Simulation summary

Co₄HfV₃ [Im3̄m] was studied in GGA-PBEsol, where its mixing energy relative to CoV and CoHf in the Pm3̄m structure equals 67.94 meV per atom, its isotropic Poisson ratio (VRH) equals 0.357, its isotropic aggregate VP equals 5.585 km/s, its transverse wave speed cT in a polycrystalline solid equals 2.637 km/s and its Debye characteristic temperature from elastic data equals 379.9 K.
Within r²SCAN, Ag₃La₄Zn [P4/mmm] (P = 4 GPa) is found to have an average DOS within approximately ±0.2 eV of the Fermi level of 0.868 states/eV per atom.
Within GGA-PBEsol, Sr2CdO2ClBr [I4mm] is found to have a Debye characteristic temperature from elastic data of 267.7 K.
Within GGA-PBEsol, ordered Sr₀.₅Ba₀.₅Br [R3̄m] (cell parameters taken from SrCaBr₂) is found to have an average DOS within approximately ±0.2 eV of the Fermi level of 0.669 states/eV per atom and a mean Fermi velocity ⟨vF⟩ of 3.893 10⁵ m/s.
Ti5MoC3N3 [P3m1] was studied in GGA-PBEsol, where its average DOS within approximately ±0.4 eV of the Fermi level equals 0.352 states/eV per atom, its G_Hill equals 199.8 GPa, its polycrystalline Young's modulus (Hill) equals 489.1 GPa, its elastic tensor component C11 equals 556.5 GPa, its elastic tensor component C12 equals 152.0 GPa and its elastic tensor component C13 equals 175.8 GPa.
F₂LuS₂Sc [Imma] was studied in SevenNet-0+D3(BJ) (machine-learned potential), where its V/N equals 14.3 Å³/atom.
ordered Mg₀.₇₅Zn₀.₂₅Se₀.₇₅Te₀.₂₅ [Pm] was studied in HSE, where its computed lowest direct bandgap equals 2.833 eV.
In experiments on unstrained Cl2Sr (Fm-3m), the band gap is 7.5 eV (Cl K and L2). fluorite-type Cl₂Sr (-2.4% strain applied along the [110] axis) was studied in r²SCAN+D3(BJ), where its computed band-gap energy equals 5.97 eV.
FeLu₃Sb [Pm3̄m] was studied in r²SCAN (remark: without LO-TO splitting), where its maximum zone-center phonon frequency (no LO-TO splitting) equals 177 1/cm.
Within PET-MAD-S 1.6 (machine-learned potential), ordered In₀.₂Ga₀.₆Al₀.₂As₀.₄Sb₀.₆ [Cm] is found to have a V/N of 27.4 Å³/atom.
Within GGA-PBEsol, ordered PbSe₀.₈Te₀.₂ [C2/m] is found to have a lowest optical phonon frequency at Γ (imaginary shown as negative) of 37.30 1/cm.
Within AM05, K₃Nb₂O₈Sc [P3̄m1] is found to have an electron effective mass of 1.02 mₑ.
Within r²SCAN, monoclinic AlNbO₄ (under biaxial strain of -2% in the (001) plane) is found to have a V/N of 11.4 Å³/atom.
Within MACE-MPA-0 (machine-learned potential), CaSe3 [Aea2] is found to have a V/N of 27.2 Å³/atom.
Rb2HgSe [Fm-3m] was studied in vdW-DF2, where its electron effective mass equals 0.42 mₑ.
Within r²SCAN, O₅Sb₂Sr₂ [C2/m] is found to have a formation energy from the elements of -2.05 eV atom⁻¹.
La2Ni2GeSi [P-6m2] was studied in LDA, where its V/N equals 19.8 Å³/atom.
BaGaNi [P6̄m2] was studied in HSEsol, where its computed band-gap energy equals 0.00 eV.
Within r²SCAN, AuMoV₂ [P4/nmm] is found to have a bulk resistivity at room temperature of 27.4 micro-ohm cm.
Mo₂Te₆Ti [R3̄] (cell parameters taken from Hf₂TiTe₆) was studied in r²SCAN, where its total magnetic moment per atom equals 0.47 Bohr magnetons per atom.
Within HISS+SOC, LaThN2I [P21/m] (remark: doubtful) is found to have an electron effective mass of 0.38 mₑ.
Within HSE, C₅NbSi₃Ta [P3m1] is found to have a formation energy from the elements of 0.03 eV atom⁻¹.
Within r²SCAN+SOC, ordered Hf₀.₂₅Zr₀.₂₅Ti₀.₅TaGe [Amm2] is found to have an average DOS within approximately ±0.4 eV of the Fermi level of 0.515 states/eV per atom.
BiMn₂S [R3̄m] was studied in SevenNet-l3i5 (machine-learned potential) (remark: without LO-TO splitting), where its maximum zone-center phonon frequency (no LO-TO splitting) equals 346 1/cm.